First-principles data

When hexagonal VAs2 (space group P6222, no. 180) is calculated with revTPSS, the volume is 15.0 Å³ per atom. When spinel MnTi2O4 is calculated with DFT-PBEsol, the volume is 10.8 Å³ per atom. We ran DFT-r2SCAN on rhombohedral CdZn4S5 (space group R3m, no. 160) (+2.4% biaxial strain in the (0001) plane) and found that its volume is 21.3 Å³ per atom. When tetragonal BaLiTeF (space group P4/nmm, no. 129) is calculated with SevenNet-l3i5 (machine-learned potential), the volume is 25.4 Å³ per atom. We ran DFT-PBE on tetragonal MgHfN2 (space group I-42d, no. 122) and found that its volume is 14.2 Å³ per atom. When tetragonal LiIn2Ge2 (space group I41/amd, no. 141) is calculated with DFT-PBE, the volume is 24.1 Å³ per atom. We ran DFT-PBE on AlB2-type MoB2 and found that its volume is 8.8 Å³ per atom. As measured, MoB2 (P6/mmm) has a volume of 8.36 Å³/atom (diffraction). When colquiriite-type LiCaVF6 (space group P-31c, no. 163) is calculated with PBE+U, the volume is 13.0 Å³ per atom. We ran DFT-PBE on rhombohedral CdSnO3 (space group R32, no. 155) (+1% biaxial strain in the (11-20) plane) and found that its volume is 13.6 Å³ per atom. When K2TaCl6 (space group Fm-3m) is calculated with DFT-r2SCAN, the volume is 26.7 Å³ per atom. When it is measured, the volume is 27.72 Å³/atom (293 K, diffraction). When rhombohedral Al4C3 (+3% biaxial strain in the (0001) plane) is calculated with DFT-PBE, the volume is 12.3 Å³ per atom. In experiments on unstrained Al4C3 (R-3m), the volume is 11.42 Å³/atom (diffraction). We ran PET-OMAD-S (machine-learned potential) on hexagonal HfNb2Mo3N6 (space group P-6m2, no. 187) (P-6m2 order with 0% unlike pairs) and found that its volume is 10.3 Å³ per atom. When trigonal GaAlN2 (space group P3m1, no. 156) (-1% biaxial strain in the (0001) plane) is calculated with PET-OMAD-S (machine-learned potential), the volume is 10.8 Å³ per atom. When cubic KRbAu2 (space group Fm-3m, no. 225) (-1.6% biaxial strain in the (001) plane) is calculated with PBEsol+D3, the volume is 27.9 Å³ per atom. We ran PBE+D3(BJ) on trigonal Sn2PtS4Se2 (space group P3m1, no. 156) (at 3 GPa) and found that its volume is 20.2 Å³ per atom. We ran DFT-PBEsol on TiMoSi2 (space group P21/m) (-3.6% uniaxial strain along [001]) and found that its volume is 14.0 Å³ per atom.